Task: estimate the PBEsol result for LaIrGa5 (P4/mmm).
Answer: volume 19.0 Å³ per atom

Q: What does r²SCAN+rVV10 give for C5Cl8F4N2O (C2/c)?
A: The volume is 17.0 Å³ per atom.

Task: estimate the PBEsol result for NiAgCu12Ge2 (Imm2) (-2.4% biaxial strain in the (001) plane).
Answer: volume 11.8 Å³ per atom

Q: What does r²SCAN-L give for CsGeN (#129)?
A: The volume is 32.4 Å³ per atom.

Q: What does PBEsol give for Sc3SbTe2 (C2/c)?
A: The volume is 24.5 Å³ per atom.

As measured, unstrained CoIn2 (Fddd) has a volume of 18.46 Å³/atom (diffraction).
Q: What does r2SCAN give for CoIn<sub>2</sub> (#70) ([001] axis strained uniaxially by +0.75%)?
A: The volume is 18.1 Å³ per atom.

Q: What does PBEsol give for AuAlSiO<sub>4</sub> (#82)?
A: The volume is 13.5 Å³ per atom.

Q: What does MACE-MPA-0 (machine-learned potential) give for ordered Mg<sub>0.5</sub>Cd<sub>0.5</sub>S<sub>0.75</sub>Se<sub>0.25</sub> (#25)?
A: The volume is 25.6 Å³ per atom.

Q: What does LDA give for Sr4Rh3P (Pmm2)?
A: The volume is 25.2 Å³ per atom.

Q: What does PBEsol give for CrFe<sub>5</sub>Pd<sub>2</sub> (#139) (remark: doubtful)?
A: The volume is 11.8 Å³ per atom.

Q: What does GFN1-xTB (tight binding) give for Zr<sub>2</sub>S (#194) (10 GPa)?
A: The volume is 21.0 Å³ per atom.

Q: What does PBEsol give for Ca<sub>2</sub>LaInSi (#107)?
A: The volume is 28.4 Å³ per atom.

Task: estimate the PBEsol result for LaPd<sub>4</sub>Ag (#216).
Answer: volume 17.8 Å³ per atom

Q: What does SG4 give for Pt<sub>3</sub>O<sub>4</sub> (#223) ([001] axis strained uniaxially by -1.5%)?
A: The volume is 12.3 Å³ per atom.

Task: estimate the rev-vdW-DF2 result for Bi<sub>2</sub>OS<sub>2</sub> (#129).
Answer: volume 22.0 Å³ per atom

Task: estimate the r2SCAN result for Ta<sub>2</sub>Nb<sub>2</sub>TiN<sub>5</sub> (#187).
Answer: volume 10.6 Å³ per atom